First-principles data

Within r²SCAN, substitutional Ga on the Cd site (Ga_Cd) (site 3 of 3) in monoclinic MgCd6Te7 (space group Cm, #8) (1 of 12 replaced) is found to have an a of 8.012 Å, a lattice parameter b of 32.34 Å, a cell parameter along the c axis of 4.645 Å, an average distance from the dopant site to its 4 nearest neighbors of 2.798 Å and a change in average atomic volume of -0.037 %.
Within r²SCAN, substitutional Cd on the In site (Cd_In) in orthorhombic Au2In (space group Cmc2_1, #36) (1 of 12 replaced) is found to have an a of 4.469 Å, a lattice parameter b of 9.241 Å, a cell parameter along the c axis of 5.668 Å, an average distance from the dopant site to its 8 nearest neighbors of 2.883 Å and a change in average atomic volume of -0.542 %.
Within r²SCAN, substitutional W on the vanadium site (W_V) in A15 V3Pt (space group Pm-3n, #223) (1 of 24 replaced) is found to have an a of 4.794 Å, an average distance from the dopant site to its 14 nearest neighbors of 2.804 Å and a change in average atomic volume of 0.660 %.
C substituting for As (site 2 of 3) in In6N2PAs3 (space group P1) (1 in 6) was studied in GGA-PBEsol, where its a equals 3.879 Å, its lattice parameter b equals 7.030 Å, its cell parameter along the c axis equals 10.47 Å, its average distance from the dopant site to its 4 nearest neighbors equals 2.225 Å and its change in average atomic volume equals -4.733 %.
Substitutional Zn on the Ga site (Zn_Ga) in perovskite YGaO3 (space group Pnma, #62) (1 of 8 replaced) was studied in r²SCAN, where its a equals 5.579 Å, its lattice parameter b equals 7.532 Å, its cell parameter along the c axis equals 5.253 Å, its average distance from the dopant site to its 6 nearest neighbors equals 2.037 Å and its change in average atomic volume equals 0.544 %.
Mo substituting for Ti (site 1 of 3) in Ti4CoCu3 (space group P4mm) (1 in 16) was studied in r²SCAN, where its a equals 4.318 Å, its cell parameter along the c axis equals 5.918 Å, its average distance from the dopant site to its 14 nearest neighbors equals 2.813 Å and its change in average atomic volume equals -0.305 %.
rhombohedral PtAu (space group R-3m, #166) was studied in r²SCAN, where its a equals 2.836 Å and its cell parameter along the c axis equals 14.06 Å.
rhombohedral Zr3N2 (space group R-3c, #167) was studied in r²SCAN, where its a equals 5.649 Å and its cell parameter along the c axis equals 15.71 Å.
Within GGA-PBEsol, substitutional Sn on the Ga site (Sn_Ga) in cubic Ba2RuIrGa6 (space group Fm-3m, #225) (1 of 24 replaced) is found to have an a of 9.622 Å, an average distance from the dopant site to its 2 nearest neighbors of 2.672 Å and a change in average atomic volume of 0.265 %.
Within GGA-PBEsol, a thin (100)-oriented layer of K2PdS2 (film thickness ~9 Å) is found to have an a of 7.009 Å, a lattice parameter b of 9.334 Å, an avg. NN distance r_NN of 2.586 Å and a thickness between the outermost atoms of 7.635 Å.
A Lu-on-Sb substitution in SnSb$_2$Te$_4$ (space group R-3m, rhombohedral) (1 in 8) was studied in r2SCAN+rVV10, where its a equals 4.332 Å, its cell parameter along the c axis equals 42.27 Å, its average distance from the dopant site to its 6 nearest neighbors equals 3.038 Å and its change in average atomic volume equals 0.405 %.
OsOCl2 (space group Immm) was studied in r2SCAN+D3(BJ), where its a equals 3.591 Å, its lattice parameter b equals 3.687 Å and its cell parameter along the c axis equals 11.11 Å. In the lab, it shows a = 3.575 Å (on the paper's own axes).